DFT results

Calculations on SnCoVO4 (Imma, orthorhombic) with PBE+U yield a volume of 12.5 Å³/atom.
When Cd (P63/mmc) is measured, the volume is 21.59 Å³/atom (diffraction). With PET-MAD-S 1.6 (machine-learned potential), we obtain for Cd (elemental cadmium) (R-3m, rhombohedral) (remark: doubtful: it relaxed to a cell whose proportions differ from the given one's by over 8%) a volume of 21.3 Å³/atom.
With GFN1-xTB (tight binding), we obtain for WMo2VS8 (Pmm2) (-0.75% biaxial strain in the (100) plane) a volume of 16.6 Å³/atom.
Experimentally, PbSiO3 (P2/c) has a volume of 14.93 Å³/atom (diffraction). Calculations on PbSiO3 (R32) with GGA-PBE yield a volume of 12.1 Å³/atom.
With PET-OMat-S (machine-learned potential), we obtain for HgSbS2 (R-3m) a volume of 23.9 Å³/atom.
Calculations on ordered TiSi0.75Ge0.25 (P2/m, monoclinic) (+1% (100) biaxial strain) with PET-OMAD-S (machine-learned potential) yield a volume of 14.5 Å³/atom.
In experiments on SnSe (Fm-3m), the volume is 27.27 Å³/atom (diffraction). Calculations on rocksalt tin(II) selenide with PET-OMat-S (machine-learned potential) yield a volume of 27.8 Å³/atom.
With PET-MAD-S 1.6 (machine-learned potential), we obtain for SrW6O18 (P6/mmm) a volume of 14.4 Å³/atom.